DFT results

Hf3C2N in Immm
functional: r²SCAN
spin polarisation of the current, negative for the minority spin: 0.00 %
lowest plasma frequency of any direction: 5.58 eV
highest plasma frequency of any direction: 6.11 eV
resistivity times mean free path: 14.1 10⁻¹⁶ Ω m²
resistivity times mean free path, along the best axis: 13.0 10⁻¹⁶ Ω m²
resistivity times mean free path, along the worst axis: 14.9 10⁻¹⁶ Ω m²

Ti2Sn3 in P4/m
functional: r²SCAN
energy of formation: -0.09 eV per atom

AuCu3-type ScIn3
functional: r2SCAN+rVV10
volume: 22.3 Å³ per atom
experimental value: volume 22.18 Å³/atom (diffraction)

La2InTe in Cmcm
functional: first-order quasi-harmonic phonons in HSE06 (with r2SCAN's k-mesh correction)
volume at 300 K with vibrations by HSE06: 33.85 Å³ per atom
share of the positive part of the expansion at 300 K that modes with a negative Grüneisen parameter cancel, by HSE06: 0.00 %

Zr5Bi in Cmmm
functional: r²SCAN
ratio of the second-greatest to the greatest of the three principal plasma energies: 0.84
share of sunlight that a flat surface absorbs: 41 %
transmittance of daylight through a film 10 nm thick: 21 %
plasmonic quality −ε1/ε2 at 633 nm: 0.00
reflectance at 633 nm: 51 %
contrast of the reflectance between polarisations at 633 nm: 2 points

Bi2Se3 in R-3m
functional: r2SCAN+rVV10
lattice thermal conductivity in its best direction at 300 K by the Boltzmann equation in r2SCAN: 2.66 W/(m K)

monazite-type BiPO4 in P21/c, temperature: 300, mass of: Bi, mass: 138.9
functional: Boltzmann equation in r2SCAN, with Bi's mass set to 138.9
mean lattice thermal conductivity at 300 K by the Boltzmann equation in r2SCAN, with one element's mass changed: 1.52 W/(m K)
lattice thermal conductivity in its best direction at 300 K by the Boltzmann equation in r2SCAN, with one element's mass changed: 1.86 W/(m K)
lattice thermal conductivity in its worst direction at 300 K by the Boltzmann equation in r2SCAN, with one element's mass changed: 1.30 W/(m K)
ratio of the best direction's lattice thermal conductivity to the worst's at 300 K by the Boltzmann equation in r2SCAN, with one element's mass changed: 1.43
mean lattice thermal conductivity with one isotope of each element at 300 K by the Boltzmann equation in r2SCAN, with one element's mass changed: 1.53 W/(m K)
mean width of the phonons, as a share of their frequency, at 300 K by the Boltzmann equation in r2SCAN, with one element's mass changed: 4.61 %

Ga2SiTe in I-42d
functional: r2SCAN+rVV10
net moment: 0.00 μB per atom